r2SCAN+rVV10 gives Ag2Cd3 (space group P-3m1) a calculated E_gap of 0.00 eV.
r2SCAN+rVV10 gives InTiSeBr5 (space group #3) a V/N of 28.9 Å³ per atom.
HSE06 predicts that Li2PbZnO4 (space group #82) has a calculated E_gap of 2.42 eV.
PBE gives cubic Laves phase ThRu2 a V/N of 18.8 Å³ per atom. As measured, ThRu2 (Fd-3m) has a volume of 18.67 Å³/atom (diffraction).
PBEsol predicts that Sm2O3 (space group #36) has a ΔE(f → empty bands) in the Hubbard-I limit of 6.5 eV.
r2SCAN gives NpAsSe (space group #11) a largest site-resolved magnetic moment of 3.68 μ_B, a magnetic polarization J of 0.00 T and an absolute spin polarisation at the Fermi level of 0.0 %.
HSE06, with the vacuum from r2SCAN+rVV10 predicts that a 2H-GaP(10-10) slab has a HSE06 ionization potential of 5.60 eV and an E_vac − EC (HSE06) of 3.41 eV. In experiments on GaP (F-43m), the ionisation energy is 6.05 eV and the electron affinity is 4 eV (300 K).
PBE with saddles predicts that a polycrystal of Cu + 0.225% Ti with 30 nm grains separated by Σ5(310) boundaries has a self-diffusion activation energy in the solute-covered boundary of 1.28 eV, a residual solute content in the grains of 0.000 at%, an energy of segregation of -0.877 eV and a log10 of the time-to-failure (TTF) in h of 2.60.
r2SCAN+rVV10 gives the (001) surface of GeRuSe (space group Pbca) a work function φ of 5.23 eV.
r2SCAN+rVV10 predicts that BaSrSb (space group #139) has a calculated E_gap of 0.00 eV.
r2SCAN+rVV10 gives NiInSbO6 (space group #149) a V/N of 11.0 Å³ per atom.
r2SCAN+rVV10 gives a TaTe2Cl2(001) slab (space group #2) an ionization potential (IP) of 4.82 eV.
r2SCAN predicts that Ba3CaTb8Pd4O20 (space group I4) (remark: 4f moments left out) has a net magnetic moment μ of 0.00 μB/atom.
PBE predicts that BaIr6B2 (space group #123) has a density ρ of 14.88 g/cm3, an energy relative to competing phases of 131 meV atom⁻¹, a cohesive energy Ec of 6.64 eV atom⁻¹ and a total DOS at the Fermi energy of 0.83 per eV per atom.
HSE06 gives ThIF3 (space group #62) a calculated direct gap Eg^dir of 3.72 eV.
PBE gives BaAg2As2 (space group #139) a V/N of 24.0 Å³ per atom. In the lab, it shows a volume of 23.02 Å³/atom (295 K, diffraction).
r2SCAN+rVV10 gives a ZnAl3As3I2(010) slab (space group #20) a semilocal IP of 5.43 eV and an EA (semi-local DFT) of 3.24 eV.
r2SCAN+rVV10 predicts that Na2SnCl6 (space group #148) has a hole effective mass in the heaviest direction of 8.73 m_0, an energy separation between the highest and second-highest valence bands at the VBM k-point of 0.17 eV, a minimum energy separation to the next conduction band for states near the CBM of 3.38 eV and a closest approach in energy of the top valence band to the next lower band around the VBM of 0.02 eV.
r2SCAN+rVV10 gives I-Cu2WS4 (space group #121) a density ρ of 4.96 g/cm3, an energy relative to competing phases of 39 meV atom⁻¹ and a cohesive energy Ec of 4.66 eV atom⁻¹.
r2SCAN gives Rh2PbGe (space group #59) a net magnetic moment μ of 0.00 μB/atom.
r2SCAN predicts that Bi4Si9O24 (space group P-6) has a density ρ of 4.80 g/cm3, an energy relative to competing phases of 19 meV atom⁻¹ and a cohesive energy Ec of 5.79 eV atom⁻¹.
r2SCAN+rVV10 predicts that RhSn (space group #221) has a net magnetic moment μ of 0.00 μB/atom.
PBEsol predicts that LuInO3 (space group #148) has a density ρ of 8.56 g/cm3. In the lab, LuInO3 (P63cm) shows a density of 8.3 g/cm³.
r2SCAN gives Pd9B (space group #162) (remark: the magnetic order is undecided) a largest site-resolved magnetic moment of 0.17 μ_B, a magnetic polarization J of 0.06 T, an absolute spin polarisation at the Fermi level of 23 % and an energy by which FM order is favored over the best competing order of 1 meV per magnetic atom.
HSE06 gives PbCdF4 (space group #141) a calculated E_gap of 5.31 eV.
r2SCAN+rVV10 gives SrB4N4Te (space group #11) a V/N of 14.9 Å³ per atom.
r2SCAN gives Mg3TeO6 (space group R-3) a donor level depth EC − ED (hydrogenic model) of 111.64 meV, a hydrogenic donor radius of 7.5 angstrom and an effective static dielectric constant seen by a point charge of 8.7.
r2SCAN predicts that AlSb containing 10^17.9 Si atoms/cm³, grown at 900 °C and anion richness 0.5 (0 = anion-poor, 1 = anion-rich) has a log10 of the hole concentration in cm⁻³ of 17.82, an acceptor transition level relative to the VBM of 0.0297 eV and a solute supersaturation Δμ of -0.537 eV.
r2SCAN predicts that B2 LiMg (space group #221) has a formation enthalpy of -0.05 eV atom⁻¹.
r2SCAN gives CsLiWO4 (space group #9) a net magnetic moment μ of 0.00 μB/atom.
r2SCAN+rVV10 predicts that ZrSeS (space group #12) has an energy relative to competing phases of 68 meV atom⁻¹.
DD-r2SCANH with spin-orbit coupling predicts that MgPtF6 (space group #148) has a calculated E_gap of 7.42 eV.